{"compound": "CoRh₆Mn", "space_group": "P-6m2", "system": "-2.4% uniaxial strain along [1-100]", "method": "DFT-PBE", "mean transverse strain ε_trans [%]": 0.671}
{"compound": "Sr₂OBr₂", "space_group": "Cmmm", "system": "on the lattice of Ba2OBr2", "method": "DFT-PBE", "calculated band gap Eg [eV]": 2.77}
{"compound": "silver antimony disulfide", "space_group": "R3m", "method": "DFT-PBE", "bulk modulus [GPa]": 53}
{"compound": "Ga₃AlCdMgSe₈", "space_group": "R3m", "method": "DFT (LDA)", "directionally averaged hole effective mass (harmonic mean) [m_0]": 0.623}
{"compound": "cubic potassium hexabromostannate(IV)", "system": "on the lattice of K2SeBr6", "method": "GLLB-SC", "calculated minimum direct band gap [eV]": 2.539}
{"compound": "Zr₂CTe", "space_group": "P6₃/mmc", "method": "DFT-r2SCAN", "formation energy [eV atom⁻¹]": -1.09}
{"compound": "ZrHf₂S₆", "space_group": "P-3m1", "system": "+4.5% shear strain between [11-20] and [1-100]", "method": "optB88-vdW", "directionally averaged hole effective mass (harmonic mean) [m_0]": 0.656, "ΔE vs. the undeformed cell [meV per atom]": 8.470, "τ [GPa]": 2.731}
{"compound": "Zn₂MgSe₃", "space_group": "Imm2", "system": "+1.5% uniaxial strain along [001]", "method": "RPBE", "CBM effective mass [m_0]": 0.13}
{"compound": "BiSbSe₃", "space_group": "C2/m", "method": "r2SCAN+D3(BJ)", "CBM effective mass [m_0]": 0.19}
{"compound": "MoW", "space_group": "Cmme", "system": "at 12 GPa", "method": "DFT-PBEsol", "remark": "without LO-TO splitting", "highest Γ-point phonon frequency [cm⁻¹]": 279}
{"compound": "In3PAs2", "space_group": "P3m1", "method": "DFT (LDA)", "remark": "doubtful: the k-mesh, or the interpolation on it, may be too coarse", "polycrystalline longitudinal sound velocity [km/s]": 4.221, "polycrystalline transverse sound velocity [km/s]": 2.166, "Debye temperature from elastic constants [K]": 241.5}
{"compound": "rutile germanium(IV) oxide", "space_group": "P4₂/mnm", "system": "+1% biaxial strain in the (001) plane", "measured": "unstrained GeO2 (rutile-type, P42/mnm): highest zone-centre phonon 873 cm⁻¹ (300 K, micro-Raman spectroscopy)", "method": "DFT-PBEsol", "remark": "without LO-TO splitting", "highest Γ-point phonon frequency [cm⁻¹]": 799}
{"compound": "hexagonal trisodium antimonide", "space_group": "P6₃/mmc", "measured": "a = 5.37 Å (hP8), density 2.67 g/cm³ (hexagonal, calculated from crystal structure)", "method": "DFT-r2SCAN", "cell length a [Å]": 5.319, "unit-cell parameter c [Å]": 9.476, "ρ [g/cc]": 2.728, "average distance from each atom to its closest neighbor [Å]": 3.111}
{"compound": "GeSi2C2", "space_group": "R3m", "system": "at 3 GPa", "method": "rev-vdW-DF2", "change in cell volume [%]": -3.921}
{"compound": "trizinc diantimonide", "space_group": "Pn-3m", "method": "DFT-r2SCAN", "average volume per atom [Å³ per atom]": 24.8}
{"compound": "TaVO₄", "space_group": "P2₁", "method": "DFT-PBE", "formation energy [eV atom⁻¹]": -2.56}
{"compound": "Li₉Ge₄", "space_group": "P6₃/mmc", "system": "+1.12% shear strain between [1-100] and [11-20]", "method": "PET-OMAD-S (machine-learned potential)", "ΔE vs. the undeformed cell [meV per atom]": 0.120, "τ [GPa]": 0.235}
{"compound": "α-titanium", "measured": "volume 17.66 Å³/atom (diffraction)", "method": "DFT-PBE", "average volume per atom [Å³ per atom]": 17.3}
{"compound": "chalcopyrite silver aluminium diselenide", "system": "+3% biaxial strain in the (110) plane, other dimensions held", "method": "PET-MAD-S 1.6 (machine-learned potential)", "ΔE vs. the undeformed cell [meV per atom]": 16.06, "mean biaxial stress (tension positive) [GPa]": 3.278}
{"compound": "Ni3Sn4", "space_group": "C2/m", "system": "+1% uniaxial strain along [010], other dimensions held", "method": "DFT (LDA)", "average DOS within approximately ±0.2 eV of the Fermi level [states/eV per atom]": 0.465}
{"compound": "dimanganese diphosphate", "space_group": "P2₁/c", "method": "MACE-MPA-0 (machine-learned potential)", "remark": "not the ground state", "total energy with respect to the C2/m structure [meV per atom]": 2.54}
{"compound": "tetragonal rutile tin(IV) oxide", "system": "+0.8% biaxial strain in the (001) plane", "method": "PBE+D3(BJ)", "directionally averaged hole effective mass (harmonic mean) [m_0]": 1.458, "ΔE vs. the undeformed cell [meV per atom]": 1.180, "mean biaxial stress (tension positive) [GPa]": 2.170}
{"compound": "Ni5Ge3", "space_group": "C2/c", "method": "LDA (VWN)", "calculated band gap Eg [eV]": 0.00}
{"compound": "ZrGeSiO6", "space_group": "P2", "method": "DFT-HSE06", "calculated minimum direct band gap [eV]": 6.431}